DFT results

Compound, Symmetry, System, Method, Remark, Result, lab value
Li₃KCs₂Se₃O₁₂, Imm2, -, DFT (PBEsol), -, average electron effective mass 0.67 m0, -
TiTaNbIr, F-43m, "(110) surface, 13.4 Å film", HSE06 hybrid DFT, -, D(E) averaged from about 0.2 eV below to about 0.2 eV above EF 0.668 states/eV per atom, -
ordered MgHf₀.₂₅Zr₀.₂₅Ti₀.₅O₃, R3, -, LDA+U, -, theoretical bandgap 3.7 eV, -
ordered Ba₀.₅Sr₁.₅ZrS₂Te₂, Amm2, -, N12, doubtful: the cell and its end members may not have kept one structure, mixing energy relative to Ba₂ZrS₂Te₂ and Sr₂ZrS₂Te₂ in the I4/mmm structure 2.681 meV per atom, -
ordered Hf₂.₅Zr₀.₅CN₂, P3̄m1, "neutral Hf vacancy (site 2 of 3), 36-atom cell, chemical potentials of the pure elements", HSE06 hybrid DFT, doubtful: it includes the strain energy of another functional's geometry, defect formation energy 1.9 eV, -
cubic titanium carbide, -, "substitutional Co on the Ti site, 1/16 substitution", r2SCAN meta-GGA, -, D(E) averaged from about 0.4 eV below to about 0.4 eV above EF 0.222 states/eV per atom, -
PbSrSe₂ (110) surface, P4/mmm, 15.4 Å thin film, BLYP, -, electron affinity χ 2.8 eV, -
ordered In₀.₅Ga₀.₅As₀.₇₅Sb₀.₂₅, Pmm2, "substitutional Zn on the Ga site (next to 4 As), 1/8 substitution", GAM, -, theoretical ε(lowest unoccupied) − ε(highest occupied) 0.000 eV, -
Ni3Sn-type Pt₃U, -, -, HISS, -, net magnetization 0.5 μ_B/atom, -
Pd₄LaGe₂, P4₂/mnm, -, PET-OMat-S (machine-learned potential), -, Hill shear modulus 41.84 GPa; Young's modulus (Voigt–Reuss–Hill average) 112.5 GPa; C11 155.6 GPa; C12 94.79 GPa; C13 105.9 GPa; C33 168.5 GPa, -
VLa₂AsO₈, I4̄m2, -, HSE06 hybrid DFT, -, average volume per atom 15 Å3/atom, -
H₆CoN₂Cl₂, Imma, "neutral Cl vacancy, 44-atom cell, chemical potentials of the pure elements", DFT (PBEsol), -, defect formation energy 2.9 eV, -
Bi2Se2Te, R3m, -, HSE06+D3, -, average volume per atom 31 Å3/atom, Bi2Se2Te (R-3m): volume 29.43 Å³/atom (diffraction)
Cu₂YCaGe₂, P3̄m1, -, mBEEF, -, D(E) averaged from about 0.4 eV below to about 0.4 eV above EF 0.453 states/eV per atom, -
Zr₂ScN₃, P3̄m1, -, r2SCAN meta-GGA, -, D(E) averaged from about 0.2 eV below to about 0.2 eV above EF 0.258 states/eV per atom, -
SnIn₂CuAu₂, P4̄m2, "substitutional Cd on the In site (4-fold site), 1/8 substitution", HISS, -, D(E) averaged from about 0.4 eV below to about 0.4 eV above EF 0.297 states/eV per atom, -